Calculated properties

At the TASK level, Cd₅HgS₄Te₂ (R3) shows a theoretical smallest direct gap of 1.323 eV.

According to r²SCAN, hexagonal close-packed Lu has a resistivity times mean free path, ρλ (in the basal plane) of 15.44 10⁻¹⁶ Ω m² and a resistivity times mean free path, ρλ (along c) of 5.933 10⁻¹⁶ Ω m².

At the PBEsol level, Ni₄Mn₃Co (P4/mmm) (remark: not the ground state) shows a theoretical band gap of 0.00 eV.

At the r2SCANh level, Cu2InGaSe4 (I-42m) (on the lattice of Cu2InGaS4) shows a theoretical smallest direct gap of 1.294 eV.

At the r2SCAN+D3(BJ) level, CsH₂I (Pmmn) (remark: without LO-TO splitting) shows a highest zone-center phonon frequency of 4347 cm⁻¹.

At the PBEsol level, VN (I4/mmm) (on the lattice of FeN) shows a density of states within about 0.4 eV of the Fermi level of 0.764 states/eV per atom and a highest zone-centre vibration of the computed cell of 595.8 cm⁻¹.

According to SevenNet-l3i5 (machine-learned potential), Cu₂GeS₂Te (Imm2) (-2% uniaxial strain along [010]) (remark: without LO-TO splitting) has a highest zone-center phonon frequency of 330 cm⁻¹.

At the PBEsol level, CuAgMg (P4/nmm) (remark: doubtful: it relaxed to a cell whose proportions differ from the given one's by over 8%) shows a bulk modulus of 87 GPa.

Experimentally, unstrained CuNiSb2 (P-3m1) has a volume of 18.26 Å³/atom (diffraction). According to PBEsol, CuNiSb₂ (P3̄m1) (+1% biaxial strain in the (11-20) plane) has a volume of 18.0 Å³ per atom.

At the HSE06 level, InCuSn (F-43m) shows a lowest optical phonon at the zone centre (negative if imaginary) of 112.8 cm⁻¹.

At the MN12-SX level, NbLaBa₂O₆ (I4/m) shows a theoretical smallest direct gap of 4.877 eV.

According to RPA@r2SCAN, AlB3N3P (R3m) has a formation energy of -0.69 eV per atom.

According to HSE06, CuAgZnSiSTe3 (P1) has a highest zone-centre vibration of the computed cell of 445.1 cm⁻¹ and an energy of mixing from Cu2ZnSiSTe3 and Ag2ZnSiSTe3 in the Cm structure of 5.548 meV/atom.

According to r²SCAN, RbCsAg3AuSb2 (Cm) has a mean electron effective mass of 0.33 electron masses.

At the HSE06 level, Sn₄Sr₂SbAs₃ (Cm) shows a volume of 29.1 Å³ per atom.

In the lab, CuSbS2 (chalcostibite, Pnma) shows a highest zone-centre phonon of 335 cm⁻¹ (film, Raman). According to r²SCAN, chalcostibite CuSbS2 (Pnma) (at 2 GPa) (remark: without LO-TO splitting) has a highest zone-center phonon frequency of 353 cm⁻¹.

At the rev-vdW-DF2 level, Rb2AuBi (Cmcm) (remark: doubtful: it includes the strain energy of another functional's geometry) shows a formation energy of -0.43 eV per atom.

According to r²SCAN, In₄As₂NP (Cm) (+3% uniaxial strain along [001]) has a lowest optical phonon at the zone centre (negative if imaginary) of 37.71 cm⁻¹.

According to PET-OMAD-S (machine-learned potential), Al₃Ta₂ (Fdd2) has a volume of 15.9 Å³ per atom.

According to PBEsol, LiLuPdSn (F-43m) has a mean electron effective mass of 0.53 electron masses.

According to r²SCAN, A15 SnTa₃ (-3.6% biaxial strain in the (001) plane) has a density of 15.50 g/cm³, a mean distance to the nearest neighbour of 2.643 Å, a shortest distance from Sn to its first shell of neighbours of 2.867 Å, a longest distance from Sn to its first shell of neighbours of 2.992 Å and a strain normal to the (001) plane of 2.759 %.

At the PBEsol level, Mg₂CaSb₂ (P3̄m1) (+1.5% uniaxial strain along [11-20]) (remark: without LO-TO splitting) shows a highest zone-center phonon frequency of 243 cm⁻¹.

According to PET-MAD-S 1.6 (machine-learned potential), SnPb₃S₂Se₂ (Cmmm) (at 4 GPa) (remark: without LO-TO splitting) has a highest zone-center phonon frequency of 235 cm⁻¹.

According to MACE-MPA-0 (machine-learned potential), wurtzite InP (P63mc) (-1.6% uniaxial strain along [11-20]) has an energy relative to the unstrained cell of 1.609 meV/atom and a uniaxial stress, positive in tension of -1.215 GPa.